| Formula | Space group | Functional | Remark | Result | expt. |
|---|---|---|---|---|---|
| VZnBiO5 | No. 14 | r2SCAN | - | κph,a (300 K, r2SCAN BTE) 1.70 W/(m·K); b-axis κl at T = 300 K obtained by solving the BTE with the r²SCAN functional 1.38 W/(m·K); c-axis phonon thermal conductivity κph at T = 300 K (Boltzmann transport equation, r²SCAN meta-GGA) 1.79 W/(m·K); phonon mean free path at 50% cumulative lattice thermal conductivity at 300 K (BTE, r2SCAN) 19.3 nm; κL (avg., isotopically pure, 300 K, r2SCAN-BTE) 1.61 W/(m·K); four-phonon contribution to the total scattering rate of heat-carrying phonons at 300 K (BTE, r2SCAN) 11.0 % | - |
| Ca2GeO4 | No. 74 | r2SCAN | - | κph,a (300 K, r2SCAN BTE) 9.11 W/(m·K); b-axis κl at T = 300 K obtained by solving the BTE with the r²SCAN functional 6.70 W/(m·K); c-axis phonon thermal conductivity κph at T = 300 K (Boltzmann transport equation, r²SCAN meta-GGA) 6.79 W/(m·K); phonon mean free path at 50% cumulative lattice thermal conductivity at 300 K (BTE, r2SCAN) 50.7 nm; κL (avg., isotopically pure, 300 K, r2SCAN-BTE) 7.60 W/(m·K); four-phonon contribution to the total scattering rate of heat-carrying phonons at 300 K (BTE, r2SCAN) 3.3 % | Ca2GeO4 (cunyite, Pnma): thermal conductivity = 0.03 W/(cm K), or 3 W/(m K) (298 K, Cr4+-doped laser crystal) |
| ScAlO3 | P63cm | r2SCAN | - | κph,a (300 K, r2SCAN BTE) 17.29 W/(m·K); b-axis κl at T = 300 K obtained by solving the BTE with the r²SCAN functional 17.29 W/(m·K); c-axis phonon thermal conductivity κph at T = 300 K (Boltzmann transport equation, r²SCAN meta-GGA) 18.08 W/(m·K); phonon mean free path at 50% cumulative lattice thermal conductivity at 300 K (BTE, r2SCAN) 65.2 nm; κL (avg., isotopically pure, 300 K, r2SCAN-BTE) 17.75 W/(m·K); four-phonon contribution to the total scattering rate of heat-carrying phonons at 300 K (BTE, r2SCAN) 3.4 % | - |
| PdGeF6 | R-3 | r2SCAN | without scattering by spins | κph,a (300 K, r2SCAN BTE) 6.70 W/(m·K); b-axis κl at T = 300 K obtained by solving the BTE with the r²SCAN functional 6.70 W/(m·K); c-axis phonon thermal conductivity κph at T = 300 K (Boltzmann transport equation, r²SCAN meta-GGA) 8.80 W/(m·K); κL (avg., isotopically pure, 300 K, r2SCAN-BTE) 7.44 W/(m·K); r2SCAN-BTE phonon thermal conductivity at 300 K, maximised over all directions 8.80 W/(m·K) | - |
| Cu6MnTaS8 | F-43m | r2SCAN | without scattering by spins | κph,a (300 K, r2SCAN BTE) 5.27 W/(m·K); b-axis κl at T = 300 K obtained by solving the BTE with the r²SCAN functional 5.27 W/(m·K); c-axis phonon thermal conductivity κph at T = 300 K (Boltzmann transport equation, r²SCAN meta-GGA) 5.27 W/(m·K); κL (avg., isotopically pure, 300 K, r2SCAN-BTE) 5.32 W/(m·K); r2SCAN-BTE phonon thermal conductivity at 300 K, maximised over all directions 5.27 W/(m·K) | - |
| chalcopyrite InLiTe2 | - | r2SCAN | - | κph,a (300 K, r2SCAN BTE) 4.63 W/(m·K); b-axis κl at T = 300 K obtained by solving the BTE with the r²SCAN functional 4.63 W/(m·K); c-axis phonon thermal conductivity κph at T = 300 K (Boltzmann transport equation, r²SCAN meta-GGA) 6.37 W/(m·K); phonon mean free path at 50% cumulative lattice thermal conductivity at 300 K (BTE, r2SCAN) 142.3 nm; κL (avg., isotopically pure, 300 K, r2SCAN-BTE) 5.31 W/(m·K); four-phonon contribution to the total scattering rate of heat-carrying phonons at 300 K (BTE, r2SCAN) 22.0 % | - |
| CdSmCsSe3 | No. 63 | r2SCAN+rVV10 | - | κph,a (300 K, r2SCAN BTE) 1.88 W/(m·K); b-axis κl at T = 300 K obtained by solving the BTE with the r²SCAN functional 0.57 W/(m·K); c-axis phonon thermal conductivity κph at T = 300 K (Boltzmann transport equation, r²SCAN meta-GGA) 1.22 W/(m·K); phonon mean free path at 50% cumulative lattice thermal conductivity at 300 K (BTE, r2SCAN) 11.8 nm; κL (avg., isotopically pure, 300 K, r2SCAN-BTE) 1.24 W/(m·K); four-phonon contribution to the total scattering rate of heat-carrying phonons at 300 K (BTE, r2SCAN) 16.0 % | - |
| SnRb2Te5 | No. 140 | r2SCAN+rVV10 | - | κph,a (300 K, r2SCAN BTE) 0.52 W/(m·K); b-axis κl at T = 300 K obtained by solving the BTE with the r²SCAN functional 0.52 W/(m·K); c-axis phonon thermal conductivity κph at T = 300 K (Boltzmann transport equation, r²SCAN meta-GGA) 0.96 W/(m·K); phonon mean free path at 50% cumulative lattice thermal conductivity at 300 K (BTE, r2SCAN) 13.2 nm; κL (avg., isotopically pure, 300 K, r2SCAN-BTE) 0.67 W/(m·K); four-phonon contribution to the total scattering rate of heat-carrying phonons at 300 K (BTE, r2SCAN) 11.0 % | - |
| LiBC | P63/mmc | r2SCAN+rVV10 | - | κph,a (300 K, r2SCAN BTE) 133.19 W/(m·K); b-axis κl at T = 300 K obtained by solving the BTE with the r²SCAN functional 133.19 W/(m·K); c-axis phonon thermal conductivity κph at T = 300 K (Boltzmann transport equation, r²SCAN meta-GGA) 28.08 W/(m·K); phonon mean free path at 50% cumulative lattice thermal conductivity at 300 K (BTE, r2SCAN) 44.1 nm; κL (avg., isotopically pure, 300 K, r2SCAN-BTE) 111.82 W/(m·K); four-phonon contribution to the total scattering rate of heat-carrying phonons at 300 K (BTE, r2SCAN) 10.3 % | - |
| hexagonal Y2O2S | No. 164 | r2SCAN+rVV10 | - | κph,a (300 K, r2SCAN BTE) 19.48 W/(m·K); b-axis κl at T = 300 K obtained by solving the BTE with the r²SCAN functional 19.48 W/(m·K); c-axis phonon thermal conductivity κph at T = 300 K (Boltzmann transport equation, r²SCAN meta-GGA) 13.75 W/(m·K); phonon mean free path at 50% cumulative lattice thermal conductivity at 300 K (BTE, r2SCAN) 67.1 nm; κL (avg., isotopically pure, 300 K, r2SCAN-BTE) 17.63 W/(m·K); four-phonon contribution to the total scattering rate of heat-carrying phonons at 300 K (BTE, r2SCAN) 3.2 % | - |
| rock-salt YN | No. 225 | r2SCAN | - | κph,a (300 K, r2SCAN BTE) 21.26 W/(m·K); b-axis κl at T = 300 K obtained by solving the BTE with the r²SCAN functional 21.26 W/(m·K); c-axis phonon thermal conductivity κph at T = 300 K (Boltzmann transport equation, r²SCAN meta-GGA) 21.26 W/(m·K); phonon mean free path at 50% cumulative lattice thermal conductivity at 300 K (BTE, r2SCAN) 36.4 nm; κL (avg., isotopically pure, 300 K, r2SCAN-BTE) 21.26 W/(m·K); four-phonon contribution to the total scattering rate of heat-carrying phonons at 300 K (BTE, r2SCAN) 7.6 % | - |
| CdHg2MgTe4 | No. 121 | r2SCAN+rVV10 | - | κph,a (300 K, r2SCAN BTE) 0.74 W/(m·K); b-axis κl at T = 300 K obtained by solving the BTE with the r²SCAN functional 0.74 W/(m·K); c-axis phonon thermal conductivity κph at T = 300 K (Boltzmann transport equation, r²SCAN meta-GGA) 0.52 W/(m·K); phonon mean free path at 50% cumulative lattice thermal conductivity at 300 K (BTE, r2SCAN) 9.4 nm; κL (avg., isotopically pure, 300 K, r2SCAN-BTE) 0.67 W/(m·K); four-phonon contribution to the total scattering rate of heat-carrying phonons at 300 K (BTE, r2SCAN) 38.3 % | - |
| Hf2Lu2O7 | No. 12 | r2SCAN | - | κph,a (300 K, r2SCAN BTE) 4.64 W/(m·K); b-axis κl at T = 300 K obtained by solving the BTE with the r²SCAN functional 4.10 W/(m·K); c-axis phonon thermal conductivity κph at T = 300 K (Boltzmann transport equation, r²SCAN meta-GGA) 3.97 W/(m·K); phonon mean free path at 50% cumulative lattice thermal conductivity at 300 K (BTE, r2SCAN) 32.4 nm; κL (avg., isotopically pure, 300 K, r2SCAN-BTE) 4.24 W/(m·K); four-phonon contribution to the total scattering rate of heat-carrying phonons at 300 K (BTE, r2SCAN) 17.0 % | - |
| kesterite ZnAg2GeS4 | - | r2SCAN+rVV10 | - | κph,a (300 K, r2SCAN BTE) 0.72 W/(m·K); b-axis κl at T = 300 K obtained by solving the BTE with the r²SCAN functional 0.72 W/(m·K); c-axis phonon thermal conductivity κph at T = 300 K (Boltzmann transport equation, r²SCAN meta-GGA) 0.57 W/(m·K); phonon mean free path at 50% cumulative lattice thermal conductivity at 300 K (BTE, r2SCAN) 3.9 nm; κL (avg., isotopically pure, 300 K, r2SCAN-BTE) 0.67 W/(m·K); four-phonon contribution to the total scattering rate of heat-carrying phonons at 300 K (BTE, r2SCAN) 36.2 % | - |
| BaGeTeO6 | P312 | r2SCAN | - | κph,a (300 K, r2SCAN BTE) 10.01 W/(m·K); b-axis κl at T = 300 K obtained by solving the BTE with the r²SCAN functional 10.01 W/(m·K); c-axis phonon thermal conductivity κph at T = 300 K (Boltzmann transport equation, r²SCAN meta-GGA) 4.52 W/(m·K); phonon mean free path at 50% cumulative lattice thermal conductivity at 300 K (BTE, r2SCAN) 27.3 nm; κL (avg., isotopically pure, 300 K, r2SCAN-BTE) 8.32 W/(m·K); four-phonon contribution to the total scattering rate of heat-carrying phonons at 300 K (BTE, r2SCAN) 6.5 % | - |
| W5N6 | P63/mcm | r2SCAN | without scattering by electrons; metallic, and in good metals electrons carry most of the heat; the lattice part leaves out scattering by electrons, so may be too high | κph,a (300 K, r2SCAN BTE) 59.04 W/(m·K); b-axis κl at T = 300 K obtained by solving the BTE with the r²SCAN functional 59.04 W/(m·K); c-axis phonon thermal conductivity κph at T = 300 K (Boltzmann transport equation, r²SCAN meta-GGA) 43.83 W/(m·K); κL (avg., isotopically pure, 300 K, r2SCAN-BTE) 67.82 W/(m·K); r2SCAN-BTE phonon thermal conductivity at 300 K, maximised over all directions 59.04 W/(m·K) | - |
| chalcopyrite GaAgSe2 | - | r2SCAN | - | κph,a (300 K, r2SCAN BTE) 0.83 W/(m·K); b-axis κl at T = 300 K obtained by solving the BTE with the r²SCAN functional 0.83 W/(m·K); c-axis phonon thermal conductivity κph at T = 300 K (Boltzmann transport equation, r²SCAN meta-GGA) 0.75 W/(m·K); phonon mean free path at 50% cumulative lattice thermal conductivity at 300 K (BTE, r2SCAN) 8.2 nm; κL (avg., isotopically pure, 300 K, r2SCAN-BTE) 0.81 W/(m·K); four-phonon contribution to the total scattering rate of heat-carrying phonons at 300 K (BTE, r2SCAN) 35.0 % | thermal conductivity = 1.1 W/(m K) (single crystal, in the basal plane), thermal conductivity = 1 W/(m K) (single crystal, along c) |
| CaSb2Te4 | No. 166 | r2SCAN+rVV10 | - | κph,a (300 K, r2SCAN BTE) 2.68 W/(m·K); b-axis κl at T = 300 K obtained by solving the BTE with the r²SCAN functional 2.68 W/(m·K); c-axis phonon thermal conductivity κph at T = 300 K (Boltzmann transport equation, r²SCAN meta-GGA) 0.87 W/(m·K); phonon mean free path at 50% cumulative lattice thermal conductivity at 300 K (BTE, r2SCAN) 18.6 nm; κL (avg., isotopically pure, 300 K, r2SCAN-BTE) 2.09 W/(m·K); four-phonon contribution to the total scattering rate of heat-carrying phonons at 300 K (BTE, r2SCAN) 10.4 % | - |
| Rh2CdO4 | No. 227 | r2SCAN | - | κph,a (300 K, r2SCAN BTE) 25.14 W/(m·K); b-axis κl at T = 300 K obtained by solving the BTE with the r²SCAN functional 25.14 W/(m·K); c-axis phonon thermal conductivity κph at T = 300 K (Boltzmann transport equation, r²SCAN meta-GGA) 25.14 W/(m·K); phonon mean free path at 50% cumulative lattice thermal conductivity at 300 K (BTE, r2SCAN) 117.6 nm; κL (avg., isotopically pure, 300 K, r2SCAN-BTE) 25.45 W/(m·K); four-phonon contribution to the total scattering rate of heat-carrying phonons at 300 K (BTE, r2SCAN) 4.4 % | - |
| ScKGe2O6 | No. 15 | r2SCAN | - | κph,a (300 K, r2SCAN BTE) 5.26 W/(m·K); b-axis κl at T = 300 K obtained by solving the BTE with the r²SCAN functional 5.08 W/(m·K); c-axis phonon thermal conductivity κph at T = 300 K (Boltzmann transport equation, r²SCAN meta-GGA) 6.15 W/(m·K); phonon mean free path at 50% cumulative lattice thermal conductivity at 300 K (BTE, r2SCAN) 35.0 nm; κL (avg., isotopically pure, 300 K, r2SCAN-BTE) 5.53 W/(m·K); four-phonon contribution to the total scattering rate of heat-carrying phonons at 300 K (BTE, r2SCAN) 5.5 % | - |
| pyrite-type ZnSe2 | - | r2SCAN | - | κph,a (300 K, r2SCAN BTE) 1.43 W/(m·K); b-axis κl at T = 300 K obtained by solving the BTE with the r²SCAN functional 1.43 W/(m·K); c-axis phonon thermal conductivity κph at T = 300 K (Boltzmann transport equation, r²SCAN meta-GGA) 1.43 W/(m·K); phonon mean free path at 50% cumulative lattice thermal conductivity at 300 K (BTE, r2SCAN) 11.1 nm; κL (avg., isotopically pure, 300 K, r2SCAN-BTE) 1.43 W/(m·K); four-phonon contribution to the total scattering rate of heat-carrying phonons at 300 K (BTE, r2SCAN) 12.0 % | - |
| BaSe3 | P-421m | r2SCAN | - | κph,a (300 K, r2SCAN BTE) 1.06 W/(m·K); b-axis κl at T = 300 K obtained by solving the BTE with the r²SCAN functional 1.06 W/(m·K); c-axis phonon thermal conductivity κph at T = 300 K (Boltzmann transport equation, r²SCAN meta-GGA) 0.96 W/(m·K); phonon mean free path at 50% cumulative lattice thermal conductivity at 300 K (BTE, r2SCAN) 13.6 nm; κL (avg., isotopically pure, 300 K, r2SCAN-BTE) 1.03 W/(m·K); four-phonon contribution to the total scattering rate of heat-carrying phonons at 300 K (BTE, r2SCAN) 7.7 % | thermal conductivity = 1.07 W/(m K) (polycrystal, 295 K, total thermal conductivity of a semiconductor) |
| BiAsO4 | I41/a | r2SCAN | - | κph,a (300 K, r2SCAN BTE) 2.89 W/(m·K); b-axis κl at T = 300 K obtained by solving the BTE with the r²SCAN functional 2.89 W/(m·K); c-axis phonon thermal conductivity κph at T = 300 K (Boltzmann transport equation, r²SCAN meta-GGA) 2.00 W/(m·K); phonon mean free path at 50% cumulative lattice thermal conductivity at 300 K (BTE, r2SCAN) 5.2 nm; κL (avg., isotopically pure, 300 K, r2SCAN-BTE) 2.60 W/(m·K); four-phonon contribution to the total scattering rate of heat-carrying phonons at 300 K (BTE, r2SCAN) 10.2 % | - |
| Lu2CaO4 | No. 62 | r2SCAN | - | κph,a (300 K, r2SCAN BTE) 2.01 W/(m·K); b-axis κl at T = 300 K obtained by solving the BTE with the r²SCAN functional 5.08 W/(m·K); c-axis phonon thermal conductivity κph at T = 300 K (Boltzmann transport equation, r²SCAN meta-GGA) 2.00 W/(m·K); phonon mean free path at 50% cumulative lattice thermal conductivity at 300 K (BTE, r2SCAN) 12.9 nm; κL (avg., isotopically pure, 300 K, r2SCAN-BTE) 3.04 W/(m·K); four-phonon contribution to the total scattering rate of heat-carrying phonons at 300 K (BTE, r2SCAN) 14.5 % | - |